DFT results

MgAu8Al2 [P-1], Vac_Au[0] (13-fold site), 33-atom supercell, referenced to the pure elements by SevenNet-0 (machine-learned potential) -> E_f 0.22 eV
ScSnO2 [R-3m], Sn_i[0], 28-atom supercell, referenced to the pure elements by LDA (remark: doubtful: it includes the strain energy of another functional's geometry) -> E_f 2.94 eV
NaLiZnO2 [C2/m] by HSE06 -> mean atomic volume 11.6 Å³/atom
SrPtIn (010) surface [Pnma], 9.1 Å thick film by TM -> mean density of states in a window of roughly ±0.2 eV centred on EF 0.602 states/eV per atom
Hf6Zr2N [Fm-3m], Pb_Hf, substitution level 1/24 by vdW-DF3-opt1 (remark: doubtful: it includes the strain energy of another functional's geometry) -> substitution energy 0.67 eV
CdSn5Te6 [C2/m], Cd_i[0], 36-atom supercell, referenced to the pure elements by HSE06 (remark: doubtful: it includes the strain energy of another functional's geometry) -> E_f 1.52 eV
Hg2Zn3Se3Te2 (010) surface [Cm], 6.3 Å thick film by r²SCAN -> computed energy gap 1.60 eV
Ti5V3C4 [Cm] by r²SCAN -> cell parameter a 10.04 Å, cell length b 3.039 Å, cell parameter along the c axis 10.24 Å
WSe2 [P-6m2], Vac_W[0] (site 2 of 3), supercell of 36 atoms by PBEsol (remark: doubtful) -> total spin moment ms of the cell 0.480 μ_B, maximum atom-resolved spin moment 0.044 μ_B
SrFeO2Cl (110) surface [C2/m], 10.8 Å thick film by HSE12s (remark: not the ground state) -> computed energy gap 3.83 eV
Ba3BiO [Pm-3m], Ge_Bi, substitution level 1/8 by vdW-DF3-opt2 (remark: doubtful) -> mean density of states in a window of roughly ±0.4 eV centred on EF 0.595 states/eV per atom
ThPt2 [I4/mmm], (001) surface, 7.2 Å film by PBEsol -> mean density of states in a window of roughly ±0.2 eV centred on EF 0.343 states/eV per atom
FeAl6Si2 (10-10) surface [P-62m], 17.3 Å thick film by PBEsol -> mean density of states in a window of roughly ±0.2 eV centred on EF 0.307 states/eV per atom
AuSnAs [P3m1] by SevenNet-0 (machine-learned potential) -> mean atomic volume 23.0 Å³/atom
orthorhombic AgCNS by r²SCAN -> cell parameter a 6.942 Å, cell length b 11.26 Å; vs measured: a = 7.043, b = 11.219, c = 4.083 Å (diffraction, on the paper's own axes)
PdIn4 [P4/nbm] by PBEsol -> cell parameter a 6.280 Å, cell parameter along the c axis 5.797 Å, calculated density 8.216 g cm⁻³, avg. NN distance rNN 2.761 Å, minimum atomic pair distance r_min 2.761 Å
Y4SiSeS2 [P2/m], Lu_Y (next to 3 S, 1 Se and 2 Si), substitution level 1/16 by PBEsol -> substitution energy 0.31 eV
IrRhCoCu [P3m1], (11-20) surface, 6.6 Å film by PBEsol -> computed energy gap 0.00 eV
In3Al2P5 [C2/m], Cd_Al, substitution level 1/6 by optB86b-vdW -> mean density of states in a window of roughly ±0.4 eV centred on EF 0.458 states/eV per atom
SrCd2 (110) surface [Imma], 6.4 Å thick film by r²SCAN+D3(BJ)-ATM -> mean density of states in a window of roughly ±0.2 eV centred on EF 0.640 states/eV per atom
Fe7Ni2, (0001) film, about 7 Å thick ({111} on the underlying cubic axes) by PBEsol -> cell parameter a 3.982 Å, avg. NN distance rNN 2.319 Å, vertical height h between the lowest and highest atoms 6.141 Å
TiTaRu2 [Cmmm], Nb substituting for Ti (site 2 of 2), 1 in 6 by HSE06 (remark: doubtful: it includes the strain energy of another functional's geometry) -> substitution energy 1.64 eV
SrSnF6 (001) surface [Fm-3m], 17.5 Å thick film by SCAN+rVV10 -> ionization energy 9.53 eV
CoAuSn4 (10-10) surface [R-3m], 7.7 Å thick film by r²SCAN -> avg. NN distance rNN 2.622 Å, height difference between the highest and lowest nuclei in the film 6.886 Å, minimum atomic pair distance r_min 2.481 Å
MgSiO3 post-perovskite [Cmcm] by r²SCAN -> computed energy gap 6.02 eV; vs measured: MgSiO3 (enstatite, Pbca): band gap = 8.8 eV (300 K, normal-incidence specular reflectance)
Pb3Hg3SeS5 [Cm] by r²SCAN -> mean atomic volume 28.0 Å³/atom
Zr2Ru3NiGe3 [Amm2] by MS1 -> mean density of states in a window of roughly ±0.4 eV centred on EF 0.622 states/eV per atom
V2NbTa2C5 [R-3m], Nb_V[0], supercell of 40 atoms by r²SCAN -> average outward relaxation of the first-neighbor shell around the defect 0.049 Å, largest displacement of a host atom 0.081 Å
Fe2O3, (100) film, about 10 Å thick, with V for the outermost Fe by PBEsol -> computed energy gap 0.00 eV
Mg2RhAu [P4/mmm], Mg_Rh[0], 32-atom supercell, referenced to the pure elements by mBEEF (remark: doubtful: it includes the strain energy of another functional's geometry) -> E_f 1.25 eV
TiMo4 [R-3m], (0001) surface, 18.1 Å film by r²SCAN -> mean density of states in a window of roughly ±0.2 eV centred on EF 0.611 states/eV per atom
RhPd (11-20) surface [P3m1], 6.8 Å thick film by r²SCAN+SOC (remark: doubtful: it includes the strain energy of another functional's geometry) -> surface energy 2.09 J/m2